DFT results

[r²SCAN] ScB2 (I41/amd), non-spin-polarized: volume = 10.0 Å³/atom; vs lab value: ScB2 (P6/mmm): volume 10.08 Å³/atom (diffraction)
[r²SCAN] Ba2CaAl3Si3 (P63/mcm): volume = 26.2 Å³/atom
[r²SCAN+U] Sr3Fe2W2O12 (R3): volume = 12.7 Å³/atom
[r²SCAN+rVV10] tetragonal CoSe: volume = 18.4 Å³/atom; vs lab value: CoSe (P63/mmc): volume 15.12 Å³/atom (diffraction)